Simulation summary

## Si3CGe2 (P3m1)
LAK results
formation energy per atom: 0.4 eV per atom

## body-centered cubic niobium
DFT (r2SCAN) results
volume: 18 A^3/atom
experimental value: volume 18.56 Å³/atom (diffraction)

## Sn2SeTe (R-3m), +3% uniaxial strain along [1-100]
DFT-PBE results
lattice constant a: 4.503 Å
c-axis length: 42.56 Å
ρ: 6.028 g/cm³
average nearest-neighbor distance ⟨dNN⟩: 3.099 Å
shortest Sn–X distance (X in the first shell): 3.043 Å
longest Sn bond length in the first coordination shell: 3.206 Å

## SnWO5 (Pm), +3.6% shear strain between [100] and [010]
DFT-PBE results
remark: doubtful: the cells may differ in a second way, such as a distortion that only some of them made, so their differences needn't come from the stated change
effective mass of electrons: 0.56 m_0

## MoWV2Se8 (P-6m2)
DFT-PBE results
electronic DOS in a window of about ±0.4 eV centered on the Fermi energy: 0.249 states/eV per atom
electron spin polarization in an energy window around EF: -21.70 %
maximum site-projected spin moment: 1.223 μ_B

## Pt4SnSe10, two-dimensional crystal, +3% biaxial strain in its plane
DFT-PBE results
ionization potential (IP): 5.6 eV

## cubic PbTiO3 (Pm-3m), at 12 GPa
hybrid DFT (HSE06) results
calculated Eg: 2.6 eV

## Ni6ZrHf (P-6m2), +3% uniaxial strain along [11-20]
rSCAN results
calculated Eg: 0.0 eV

## Al3GaP4 (P-43m), +0.75% uniaxial strain along [001]
DFT-PBEsol results
εs: 11

## alpha-VNaO2
DFT-PBEsol results
remark: not the ground state
electronic DOS in a window of about ±0.2 eV centered on the Fermi energy: 0.762 states/eV per atom
Fermi-surface average of vF: 0.928 10⁵ m/s

## CoRuLa2O6 (Fm-3m)
SevenNet-0 (machine-learned potential) results
lowest optical phonon frequency at Γ (imaginary shown as negative): -258.8 cm-1

## Au3AgO8 (Amm2)
DFT (LDA) results
electronic DOS in a window of about ±0.4 eV centered on the Fermi energy: 0.350 states/eV per atom

## YAH (yttrium orthoaluminate)
AM05 results
calculated minimum direct energy gap: 4.010 eV

## AlBN2 (Pmm2)
r²SCAN+rVV10 results
lattice constant a: 2.754 Å
cell parameter along the b axis: 6.252 Å
c-axis length: 4.990 Å
ρ: 2.544 g/cm³
average nearest-neighbor distance ⟨dNN⟩: 1.534 Å

## calcium zirconate (CaZrO3) (P4mm), on the lattice of PbZrO3
mBJ results
calculated Eg: 4.2 eV

## Ti2WMoSi4 (Pmm2), -1.5% biaxial strain in the (001) plane
DFT-PBEsol results
longest W bond length in the first coordination shell: 3.004 Å
perpendicular strain ε⊥ along the (001) normal: 2.031 %